Simulation summary

G0W0+BSE run on NaLiWO4 (space group I-4) finished: binding energy Eb of the lowest-energy direct exciton = 3.699 eV, lowest bright exciton energy = 4.688 eV, index of refraction at 589 nm (excitons included) = 1.644
r2SCAN+D3(BJ) run on rhombohedral Ti₃PtS₈ (space group R3̄m), at 3 GPa finished: volume strain εV = -6.138 %
LDA run on trigonal Pb₃Si₅C₆Ge₂ (space group P3m1) finished: calculated E_gap = 0.00 eV
MACE-MPA-0 (machine-learned potential) run on Pb7S2Se2Te3 (space group R-3m) (remark: without LO-TO splitting) finished: maximum zone-center phonon frequency (no LO-TO splitting) = 227 cm⁻¹
PBEsol run on hexagonal SrCuSb (space group P6₃/mmc) finished: volume per atom = 25.3 Å³ per atom
r²SCAN run on orthorhombic Cd₃S₂Te (space group Immm) finished: heat of formation = -0.56 eV atom⁻¹
r²SCAN run on tetragonal Fe₂Rh₅Pt (space group I4/mmm), +3% biaxial strain in the (001) plane finished: out-of-plane strain normal to (001) = -3.356 %
HSE06+D3 run on rhombohedral C₅N₄ (space group R3c), +3% biaxial strain in the (11-20) plane finished: c lattice constant = 11.93 Å, density = 1.351 g/cm³, average nearest-neighbor distance = 1.185 Å, minimum first-shell distance around N = 1.148 Å, longest N–X distance (X = first-shell neighbor) = 1.148 Å, out-of-plane strain normal to (112̄0) = -0.260 %; vs experiment: unstrained C5N4 (R3c): a = 9.062, c = 11.625 Å
BEEF-vdW run on orthorhombic Mo₄Cu₃ (space group Fmmm) finished: calculated E_gap = 0.00 eV
mBEEF run on tetragonal barium iron tantalate (Ba₂FeTaO₆) (space group P4/mmm), on the lattice of Sr2FeTaO6 finished: calculated E_gap = 0.00 eV
r²SCAN run on orthorhombic Ta₃Mn₂Ni (space group Cmmm) finished: volume per atom = 14.2 Å³ per atom
PET-OMat-S (machine-learned potential) run on rhombohedral NaIn₄I₅ (space group R3̄m) finished: G_VRH = 5.76 GPa, VRH-averaged elastic modulus E = 15.19 GPa, single-crystal elastic constant C11 = 19.67 GPa, single-crystal elastic constant C12 = 8.49 GPa, single-crystal elastic constant C13 = 12.26 GPa, single-crystal elastic constant C33 = 20.93 GPa